1. (001) Mo surface, 11.0-Å-thick slab: DFT (PBEsol) surface energy per unit area 3.62 J/m^2 [expt.: Mo (bcc, Im-3m): mean surface energy 2.2 J/m²]
2. (001) rock-salt PbSe surface, 15.5-Å-thick slab: DFT-LDA surface energy per unit area 0.34 J/m^2
3. NaSbSSe in R3m, Se_{Na}⁰, relative to the pure elements, supercell of 28 atoms: PET-OMat-S (machine-learned potential) formation energy 2.91 eV
4. MoReS₄ in Pmma, freestanding sheet, 1-layer slab: optB88-vdW E_vac − EF 4.63 eV
5. HgLi3 in Fm-3m, (110) surface, 9.2 Å film: DFT (r2SCAN) theoretical band gap 0.00 eV
6. IrSn in P3̄m1, v_{Ir}⁰, 36-atom host supercell: DFT (PBE) average outward relaxation of the first-neighbor shell around the defect -0.028 Å, max. displacement of host atoms 0.063 Å
7. TaWS₂Se₂ in P6̄m2, P_{Se}, 1/8 substitution: r²SCAN+D3(BJ) (remark: doubtful: the cells may differ in a second way, such as a distortion that only some of them made, so their differences needn't come from the stated change) density of states N(E) averaged over approximately EF ± 0.4 eV 0.420 states/eV per atom
8. (110) ordered Sc₀.₅In₀.₅N surface in P4/mmm, 4.6-Å-thick slab: DFT (r2SCAN) E_vac − E_VBM 3.86 eV
9. (110) ordered Na₀.₅Li₀.₅Cl surface in P4/mmm, 13.4-Å-thick slab: DFT (r2SCAN) (remark: doubtful: it includes the strain energy of another functional's geometry) surface energy per unit area 0.17 J/m^2
10. In4AlGaP4As2 in P2, Sn substituting for As, 1 in 4: revPBE (remark: doubtful) cell spin magnetic moment 0.317 Bohr magnetons, highest spin magnetic moment among all atomic sites 0.109 Bohr magnetons
11. RuAl, slab cut parallel to the (110) plane, ≈11 Å thick, Al → Ti substitution at the outermost Al sites: DFT (PBEsol) density of states N(E) averaged over approximately EF ± 0.2 eV 0.712 states/eV per atom
12. C54 TiSi₂, biaxially strained by -3% in the (010) plane: DFT (PBE) cell parameter a 4.663 Å, lattice constant b 8.302 Å, cell length c 8.312 Å [expt.: TiSi2 (Fddd): a = 4.8, b = 8.268, c = 8.552 Å (diffraction, on the paper's own axes)]